Task: estimate the PBE result for Sc3Y2N5 (scandium yttrium nitride) in I4/mmm.
Answer: mean atomic volume 13 Å³ per atom

Q: What does PBE+D3(BJ) give for Mo3VS7Se in Cm (at 4 GPa)?
A: The mean atomic volume is 16 Å³ per atom.

Task: estimate the MACE-MPA-0 (machine-learned potential) result for RuIrO4 (ruthenium iridium oxide) in Cmmm (biaxial ε_∥ = -0.75%, (100) plane).
Answer: mean atomic volume 11 Å³ per atom

Task: estimate the PET-OMAD-S (machine-learned potential) result for Ge3 Si1 in P-3m1 (+0.8% uniaxial strain parallel to [0001]).
Answer: mean atomic volume 22 Å³ per atom

Q: What does LDA give for Fe2 S1 Se1 in P-6m2 (P = 4 GPa)?
A: The mean atomic volume is 12 Å³ per atom.

Q: What does PBEsol give for InGa2AlAs4 (indium gallium aluminum arsenide) in Cm?
A: The mean atomic volume is 24 Å³ per atom.

Q: What does SevenNet-0 (machine-learned potential) give for InCu2Sb (indium copper antimonide) in P-6m2?
A: The mean atomic volume is 19 Å³ per atom.

Q: What does LDA give for Na2HgO2 (sodium mercury oxide) in I4/mmm (biaxial ε_∥ = +0.8%, (001) plane)?
A: The mean atomic volume is 14 Å³ per atom.
Experimentally, unstrained Na2HgO2 (I4/mmm) has a volume of 15.49 Å³/atom (diffraction).

Task: estimate the PBEsol result for Cd2Hg2SeTe3 in Pm.
Answer: mean atomic volume 33 Å³ per atom

Task: estimate the PBEsol result for InAlGa2O6 in Cm (+3.6% uniaxial strain along [100]).
Answer: mean atomic volume 11 Å³ per atom

Task: estimate the PBEsol result for HgZnS2 (mercury zinc sulfide) in P3m1 (P = 2 GPa).
Answer: mean atomic volume 21 Å³ per atom

Task: estimate the PBE result for NaAlSi2O6 jadeite (biaxial ε_∥ = +0.75%, (001) plane).
Answer: mean atomic volume 11 Å³ per atom
In experiments on unstrained NaAlSi2O6 (C2/c), the volume is 10.05 Å³/atom (259 K, diffraction).

Task: estimate the PBEsol result for Li2 Nb1 O6 Sb1 in R-3 (+2% uniaxial strain parallel to [11-20]).
Answer: mean atomic volume 11 Å³ per atom

Task: estimate the PBE+D3(BJ) result for In3GaSe4 in P3m1 (+2% biaxial strain in the (10-10) plane).
Answer: mean atomic volume 29 Å³ per atom

Task: estimate the GFN1-xTB (tight binding) result for CuPt-ordered GaAlAs2 in R3m (+3% uniaxial strain along [1-100]).
Answer: mean atomic volume 23 Å³ per atom

Q: What does PBEsol give for Bi in P63/mmc?
A: The mean atomic volume is 30 Å³ per atom.
When Bi (R-3m) is measured, the volume is 35.38 Å³/atom (diffraction).